Simulation summary

rhombohedral InGa4P2As3 [R3m, No. 160] (external pressure of 3 GPa) was studied in DD-r²SCANH, where its computed E_g equals 1.72 eV.

Within HSE06 hybrid DFT, VNb4 [C2/m] (remark: doubtful: it relaxed to a cell whose proportions differ from the given one's by over 8%) is found to have a computed E_g of 0.00 eV.

Within DFT (PBEsol), monoclinic Sn3Pb3S2Se4 [C2, No. 5] is found to have an average bond length from Pb to its 6 closest atoms of 3.010 angstrom and an average bond length from Sn to its 6 closest atoms of 2.947 angstrom.

rhombohedral lithium aluminum disulfide [R-3m, No. 166] (cell parameters taken from LiRhS2) was studied in TPSSh, where its computed E_g equals 3.24 eV.

Within r²SCAN+rVV10, rhombohedral Be2Zn3SSe4 [R3m, No. 160] is found to have a mean atomic volume of 19.7 Å³/atom.

hexagonal Zr2N2Te [P6_3/mmc, No. 194] (-2% equibiaxial strain in (0001)) was studied in PET-MAD-S 1.6 (machine-learned potential), where its mean atomic volume equals 16.3 Å³/atom.

tetragonal CaAgPO4 [I-4, No. 82] was studied in HSE06 hybrid DFT, where its formation energy per atom equals -2.30 eV/atom.

Within GFN1-xTB (tight binding), tetragonal SnGe3 [I-42d, No. 122] (remark: without LO-TO splitting) is found to have a highest optical phonon frequency at Γ of 241 cm-1.

monoclinic Rb3KN4F2 [Cm, No. 8] was studied in HSE06 hybrid DFT, where its formation energy per atom equals -1.04 eV/atom.

Within SevenNet-0 (machine-learned potential), tetragonal Al2GeSe [I-42d, No. 122] (+1% equibiaxial strain in (001)) is found to have a mean atomic volume of 24.0 Å³/atom.

Within DFT (PBEsol), tetragonal AgIn2PSe2 [I-4m2, No. 119] ((001) plane strained biaxially by +1%, remaining dimensions unchanged) is found to have a computed E_g of 0.00 eV.

Within PBEsol+DMFT, half-Heusler ZrRuSb is found to have a computed E_g of 0.00 eV.

WN2 [P6422] was studied in r2SCAN meta-GGA, where its mean electronic dielectric constant ε_∞ equals 9.008 and its direction-averaged n(0) equals 3.001.

Within PET-OMat-S (machine-learned potential), orthorhombic YSc2GaN4 [Cmmm, No. 65] is found to have a polycrystalline shear modulus in the Voigt-Reuss-Hill approximation of 101.5 GPa, a VRH-averaged elastic modulus E of 254.8 GPa, a Poisson's ratio ν_H in the Hill approximation of 0.256, a longitudinal wave velocity of the polycrystalline aggregate of 7.645 km s⁻¹, an aggregate shear-wave velocity V_S of 4.380 km s⁻¹ and a Debye temperature (elastic) of 633.6 K.

Within r²SCAN+rVV10, tetragonal copper aluminium diselenide [P4_2/m, No. 84] (+1.5% equibiaxial strain in (001)) is found to have an E_strain of 1.291 meV atom⁻¹ and an average in-plane stress (σ_xx + σ_yy)/2 (tensile > 0) of 0.521 GPa.

monoclinic Cd3Ge3S2Se2Te2 [Cm, No. 8] was studied in optB88-vdW, where its mean atomic volume equals 24.3 Å³/atom.

Within HSE06 hybrid DFT, tetragonal Y2SiMoO8 [I-4, No. 82] (+1.2% equibiaxial strain in (001)) is found to have a computed E_g (direct) of 3.840 eV.

cubic Ca6TiO8 [Fm-3m, No. 225] was studied in PET-OMat-S (machine-learned potential), where its mean atomic volume equals 14.3 Å³/atom.

cubic lead scandium niobate [Fm-3m, No. 225] (cell parameters taken from Pb2AlNbO6) was studied in HISS, where its computed E_g equals 4.16 eV. Experimentally, unstrained Pb2ScNbO6 (alloy, Pm-3m) has a band gap of 3.2 eV (optical absorption edge).

beta-cobalt pyroarsenate was studied in HSE06 hybrid DFT, where its formation energy per atom equals -1.42 eV/atom.

Within r²SCAN+rVV10, rhombohedral Sr2TeI2 [R-3m, No. 166] is found to have a computed E_g (direct) of 3.662 eV.

Within r2SCAN meta-GGA, orthorhombic ScCu2Au2Sn [Imm2, No. 44] is found to have a formation energy per atom of -0.27 eV/atom.

monoclinic Mg2Zn2Se3Te [Cm, No. 8] was studied in r2SCAN meta-GGA, where its m_h* (harmonic average over directions) equals 0.423 m_e.

tetragonal lead(IV) oxide [I4_1/amd, No. 141] was studied in DFT-LDA, where its mean atomic volume equals 15.1 Å³/atom. As measured, PbO2 (P42/mnm) has a volume of 13.88 Å³/atom (diffraction).